2H-tungsten disulfide was studied in GFN1-xTB (tight binding) (remark: doubtful: it relaxed to a cell whose proportions differ from the given one's by over 8%), where its Voigt–Reuss–Hill shear modulus equals 36.81 GPa, its polycrystalline Young's modulus (Hill) equals 92.52 GPa, its stiffness matrix element C11 equals 204.9 GPa, its stiffness matrix element C12 equals 40.07 GPa and its stiffness matrix element C13 equals 15.30 GPa. Experimentally, WS2 (P63/mmc) has a Young's modulus of 302.4 GPa (monolayer).
Zn$_{4}$GeS$_{6}$ [Cc, no. 9] was studied in MACE-MPA-0 (machine-learned potential), where its Voigt–Reuss–Hill shear modulus equals 27.55 GPa and its polycrystalline Young's modulus (Hill) equals 69.02 GPa.
Within PET-OMAD-S (machine-learned potential), PtAu [R-3m, no. 166] is found to have a Voigt–Reuss–Hill shear modulus of 38.55 GPa, a polycrystalline Young's modulus (Hill) of 109.2 GPa, a stiffness matrix element C11 of 321.4 GPa, a stiffness matrix element C12 of 189.2 GPa, a stiffness matrix element C13 of 173.6 GPa and a stiffness matrix element C33 of 263.6 GPa.
InGaAlSb$_{3}$ [P3m1, no. 156] was studied in PET-OMat-S (machine-learned potential), where its Voigt–Reuss–Hill shear modulus equals 22.14 GPa, its polycrystalline Young's modulus (Hill) equals 56.49 GPa, its stiffness matrix element C11 equals 72.85 GPa, its stiffness matrix element C12 equals 30.20 GPa, its stiffness matrix element C13 equals 21.32 GPa and its stiffness matrix element C33 equals 86.37 GPa.
NaRbNbSe$_{2}$ [P3m1, no. 156] was studied in PET-OMat-S (machine-learned potential), where its Voigt–Reuss–Hill shear modulus equals 7.82 GPa, its polycrystalline Young's modulus (Hill) equals 21.01 GPa, its stiffness matrix element C11 equals 42.74 GPa, its stiffness matrix element C12 equals 17.63 GPa, its stiffness matrix element C13 equals 10.57 GPa and its stiffness matrix element C33 equals 38.94 GPa.
Within PBE+D3(BJ), α-lead(II) oxide [P4/nmm, no. 129] is found to have a Voigt–Reuss–Hill shear modulus of 11.52 GPa, a polycrystalline Young's modulus (Hill) of 30.67 GPa, a stiffness matrix element C11 of 65.00 GPa, a stiffness matrix element C12 of 64.50 GPa and a stiffness matrix element C13 of 16.46 GPa.
Within LDA, Sn$_{2}$SbI [P-6m2, no. 187] (remark: doubtful: differences from other cells or methods may come from unequal k-meshes, smearings or other settings) is found to have a Voigt–Reuss–Hill shear modulus of 17.78 GPa, a polycrystalline Young's modulus (Hill) of 46.31 GPa, a stiffness matrix element C11 of 51.08 GPa, a stiffness matrix element C12 of 25.54 GPa, a stiffness matrix element C13 of 33.27 GPa and a stiffness matrix element C33 of 76.81 GPa.
GaInAsBi [P3m1, no. 156] was studied in PBE+D3 (remark: doubtful), where its Voigt–Reuss–Hill shear modulus equals 22.28 GPa, its polycrystalline Young's modulus (Hill) equals 57.50 GPa, its stiffness matrix element C11 equals 78.93 GPa, its stiffness matrix element C12 equals 34.04 GPa, its stiffness matrix element C13 equals 21.66 GPa and its stiffness matrix element C33 equals 98.69 GPa.
NaSnSb [P6$_{3}$mc, no. 186] was studied in PBEsol, where its Voigt–Reuss–Hill shear modulus equals 12.51 GPa, its polycrystalline Young's modulus (Hill) equals 31.97 GPa, its stiffness matrix element C11 equals 49.07 GPa, its stiffness matrix element C12 equals 17.82 GPa, its stiffness matrix element C13 equals 17.63 GPa and its stiffness matrix element C33 equals 24.67 GPa.
Within SevenNet-l3i5 (machine-learned potential), Pt$_{4}$PbBi$_{2}$Sb [Pmm2, no. 25] is found to have a Voigt–Reuss–Hill shear modulus of 25.90 GPa and a polycrystalline Young's modulus (Hill) of 71.52 GPa.
Within PBE+D3(BJ), rock-salt cadmium sulfide [Fm-3m, no. 225] is found to have a Voigt–Reuss–Hill shear modulus of 38.23 GPa, a polycrystalline Young's modulus (Hill) of 99.22 GPa, an energy difference ΔE with respect to the wurtzite phase of 54.31 meV atom⁻¹, a Voigt-Reuss-Hill Poisson ratio ν$_{VRH}$ of 0.298, a polycrystalline longitudinal sound velocity of 4.684 km/s and a transverse sound velocity v$_{t}$ of the polycrystalline aggregate of 2.514 km/s. As measured, CdS (P63mc) has a longitudinal speed of sound of 4.25 km/s (single crystal, low temperature, resonant Brillouin scattering) and a transverse speed of sound of 1.76 km/s. As measured, CdS (hexagonal, P63mc) has a shear modulus of 15 GPa (293 K, polycrystal average from single-crystal data), a Young's modulus of 42 GPa (polycrystal, 293 K) and a Poisson's ratio of 0.38 (polycrystal, 293 K).
Within MACE-MPA-0 (machine-learned potential), Ti$_{2}$N$_{2}$O [Cmc2$_{1}$, no. 36] is found to have a Voigt–Reuss–Hill shear modulus of 25.72 GPa, a polycrystalline Young's modulus (Hill) of 68.72 GPa, a Voigt-Reuss-Hill Poisson ratio ν$_{VRH}$ of 0.336, a polycrystalline longitudinal sound velocity of 6.147 km/s, a transverse sound velocity v$_{t}$ of the polycrystalline aggregate of 3.057 km/s and a Debye temperature from elastic wave velocities of 398.3 K.
Within GFN1-xTB (tight binding), c-boron nitride is found to have a Voigt–Reuss–Hill shear modulus of 359.4 GPa, a polycrystalline Young's modulus (Hill) of 824.7 GPa and a ΔE relative to P-6m2 of -116.3 meV atom⁻¹. Experimentally, it has a shear modulus of 399 GPa (zincblende, single crystal, Brillouin scattering) and a Young's modulus of 909 GPa (cubic, polycrystal, 298 K).
pyrite-type ruthenium diselenide was studied in PBE+D3(BJ), where its Voigt–Reuss–Hill shear modulus equals 100.2 GPa, its polycrystalline Young's modulus (Hill) equals 246.8 GPa, its stiffness matrix element C11 equals 335.0 GPa, its stiffness matrix element C12 equals 62.50 GPa and its stiffness matrix element C44 equals 81.37 GPa.
CoPt$_{3}$Si$_{4}$ [Pm, no. 6] was studied in PET-OMat-S (machine-learned potential), where its Voigt–Reuss–Hill shear modulus equals 74.76 GPa, its polycrystalline Young's modulus (Hill) equals 197.2 GPa, its Voigt-Reuss-Hill Poisson ratio ν$_{VRH}$ equals 0.319, its polycrystalline longitudinal sound velocity equals 5.070 km/s, its transverse sound velocity v$_{t}$ of the polycrystalline aggregate equals 2.616 km/s and its Debye temperature from elastic wave velocities equals 358.7 K.
Ga$_{2}$AlAsSb$_{2}$ [P3m1, no. 156] was studied in r2SCAN (remark: doubtful), where its Voigt–Reuss–Hill shear modulus equals 33.93 GPa, its polycrystalline Young's modulus (Hill) equals 85.19 GPa, its stiffness matrix element C11 equals 105.4 GPa, its stiffness matrix element C12 equals 38.20 GPa, its stiffness matrix element C13 equals 28.51 GPa and its stiffness matrix element C33 equals 121.3 GPa.
Within CHGNet 0.3.0 (machine-learned potential), diamond cubic silicon is found to have a Voigt–Reuss–Hill shear modulus of 41.96 GPa, a polycrystalline Young's modulus (Hill) of 104.9 GPa, a stiffness matrix element C11 of 118.3 GPa, a stiffness matrix element C12 of 45.74 GPa, a stiffness matrix element C44 of 46.24 GPa and a Voigt-Reuss-Hill Poisson ratio ν$_{VRH}$ of 0.250. Measurements on it find a shear modulus of 66.5 GPa, a Young's modulus of 170 GPa, a C11 of 165.7 GPa (single crystal, 298 K, adiabatic), a C12 of 63.9 GPa (diamond, single crystal, pure), a C44 of 80 GPa (cubic, single crystal, 298 K, adiabatic) and a Poisson's ratio of 0.27 (298 K).
Within GFN1-xTB (tight binding), indium nitride (InN) [F-43m, no. 216] is found to have a Voigt–Reuss–Hill shear modulus of 30.51 GPa, a polycrystalline Young's modulus (Hill) of 80.91 GPa, an energy difference ΔE with respect to the wurtzite phase of -9.45 meV atom⁻¹, a Voigt-Reuss-Hill Poisson ratio ν$_{VRH}$ of 0.326, an empirically predicted hardness H$_{V}$ of 4.606 GPa and a polycrystalline longitudinal sound velocity of 4.388 km/s. As measured, InN (wurtzite, P63mc) has a Knoop hardness of 1140 kgf/mm².
SrCaFe$_{2}$O$_{6}$ [P4/mmm, no. 123] was studied in SevenNet-l3i5 (machine-learned potential), where its Voigt–Reuss–Hill shear modulus equals 61.37 GPa, its polycrystalline Young's modulus (Hill) equals 157.7 GPa, its stiffness matrix element C11 equals 201.2 GPa, its stiffness matrix element C12 equals 83.55 GPa, its stiffness matrix element C13 equals 82.37 GPa and its stiffness matrix element C33 equals 201.4 GPa.
CsLiMoO4 [F-43m] was studied in SevenNet-l3i5 (machine-learned potential), where its Voigt–Reuss–Hill shear modulus equals 10.96 GPa, its polycrystalline Young's modulus (Hill) equals 29.49 GPa, its stiffness matrix element C11 equals 39.41 GPa, its stiffness matrix element C12 equals 28.12 GPa, its stiffness matrix element C44 equals 17.04 GPa and its Voigt-Reuss-Hill Poisson ratio ν$_{VRH}$ equals 0.346.
Within PBEsol, half-Heusler ScNiBi [F-43m, no. 216] is found to have a Voigt–Reuss–Hill shear modulus of 59.89 GPa, a polycrystalline Young's modulus (Hill) of 150.0 GPa, a stiffness matrix element C11 of 188.2 GPa, a stiffness matrix element C12 of 57.23 GPa and a stiffness matrix element C44 of 56.41 GPa.
4H diamond (carbon) was studied in MACE-MPA-0 (machine-learned potential), where its Voigt–Reuss–Hill shear modulus equals 417.6 GPa, its polycrystalline Young's modulus (Hill) equals 924.6 GPa, its stiffness matrix element C11 equals 993.8 GPa, its stiffness matrix element C12 equals 152.2 GPa, its stiffness matrix element C13 equals 20.82 GPa and its stiffness matrix element C33 equals 1154 GPa. In experiments on C (diamond, Fd-3m), the shear modulus is 511.1 GPa (single crystal, unrelaxed, resolved on {111}<110> slip system, from measured elastic constants) and the Young's modulus is 1000 GPa (298 K).
KLi$_{2}$PS$_{4}$ [I-42m, no. 121] was studied in MACE-MPA-0 (machine-learned potential), where its Voigt–Reuss–Hill shear modulus equals 15.43 GPa, its polycrystalline Young's modulus (Hill) equals 39.33 GPa, its stiffness matrix element C11 equals 55.41 GPa, its stiffness matrix element C12 equals 23.87 GPa, its stiffness matrix element C13 equals 19.25 GPa and its stiffness matrix element C33 equals 34.98 GPa.
Zn$_{2}$InAl$_{3}$O$_{8}$ [R-3m, no. 166] was studied in SevenNet-0 (machine-learned potential), where its Voigt–Reuss–Hill shear modulus equals 75.90 GPa, its polycrystalline Young's modulus (Hill) equals 197.9 GPa, its stiffness matrix element C11 equals 281.7 GPa, its stiffness matrix element C12 equals 113.5 GPa, its stiffness matrix element C13 equals 100.4 GPa and its stiffness matrix element C33 equals 321.8 GPa.
SnGe$_{2}$SiO$_{8}$ [Pmmm, no. 47] was studied in rigid-ion Morse (force field), where its Voigt–Reuss–Hill shear modulus equals 134.8 GPa and its polycrystalline Young's modulus (Hill) equals 346.4 GPa.
Sr$_{2}$ZrRuO$_{6}$ [P4/mmm, no. 123] was studied in MACE-MPA-0 (machine-learned potential), where its Voigt–Reuss–Hill shear modulus equals 74.10 GPa, its polycrystalline Young's modulus (Hill) equals 191.9 GPa, its stiffness matrix element C11 equals 279.4 GPa, its stiffness matrix element C12 equals 92.02 GPa, its stiffness matrix element C13 equals 90.89 GPa and its stiffness matrix element C33 equals 299.2 GPa.
Within PET-OMAD-S (machine-learned potential), GaAl2As2Sb [P3m1] is found to have a Voigt–Reuss–Hill shear modulus of 32.17 GPa, a polycrystalline Young's modulus (Hill) of 81.63 GPa, a stiffness matrix element C11 of 105.2 GPa, a stiffness matrix element C12 of 36.52 GPa, a stiffness matrix element C13 of 31.32 GPa and a stiffness matrix element C33 of 120.9 GPa.
Within PBEsol, Mg$_{2}$CdZnO$_{4}$ [P4/mmm, no. 123] is found to have a Voigt–Reuss–Hill shear modulus of 80.24 GPa, a polycrystalline Young's modulus (Hill) of 206.3 GPa, a stiffness matrix element C11 of 253.1 GPa, a stiffness matrix element C12 of 115.5 GPa and a stiffness matrix element C13 of 112.4 GPa.
copper antimony ditelluride (CuSbTe$_{2}$) [P-4m2, no. 115] was studied in SevenNet-0 (machine-learned potential), where its Voigt–Reuss–Hill shear modulus equals 4.03 GPa, its polycrystalline Young's modulus (Hill) equals 11.71 GPa, its stiffness matrix element C11 equals 50.88 GPa, its stiffness matrix element C12 equals 31.63 GPa, its stiffness matrix element C13 equals 40.75 GPa and its stiffness matrix element C33 equals 56.38 GPa.
Within PET-OMAD-S (machine-learned potential), TaNbGe$_{2}$Si$_{2}$ [Cm, no. 8] is found to have a Voigt–Reuss–Hill shear modulus of 99.07 GPa and a polycrystalline Young's modulus (Hill) of 244.7 GPa.
YInN$_{2}$ [P4/nmm, no. 129] (lattice fixed to that of ScInN$_{2}$) was studied in PET-OMAD-S (machine-learned potential), where its Voigt–Reuss–Hill shear modulus equals 142.5 GPa, its polycrystalline Young's modulus (Hill) equals 364.5 GPa, its stiffness matrix element C11 equals 453.9 GPa, its stiffness matrix element C12 equals 215.8 GPa, its stiffness matrix element C13 equals 163.4 GPa and its stiffness matrix element C33 equals 486.1 GPa.
Within PBEsol+D3(BJ), nantokite (copper(I) chloride) (R3m symmetry prior to optimization) is found to have a Voigt–Reuss–Hill shear modulus of 5.15 GPa, a polycrystalline Young's modulus (Hill) of 15.07 GPa, an energy difference ΔE with respect to the wurtzite phase of 0.20 meV atom⁻¹, a Voigt-Reuss-Hill Poisson ratio ν$_{VRH}$ of 0.463 and a polycrystalline longitudinal sound velocity of 4.068 km/s. In experiments on CuCl (F-43m), the shear modulus is 8.9 GPa, the Young's modulus is 24.8 GPa, the Poisson's ratio is 0.396 (zincblende, Hill average from single-crystal stiffnesses, ultrasonic pulse) and the longitudinal speed of sound is 3.512 km/s (zincblende, Hill average from single-crystal stiffnesses, ultrasonic pulse).